{"formula": "Fe3Al2Si3", "sg": "P-1", "case": "Au substituting for Al (15-fold site), 1 in 8", "xc": "HSE06 hybrid DFT", "calculated widest band gap in the vicinity of the Fermi level [eV]": 0.306, "calculated occupied-unoccupied gap [eV]": 0.184, "experimental value": "undoped Fe3Al2Si3 (P-1): band gap 0.18 eV (polycrystal, Arrhenius plot of resistivity)"}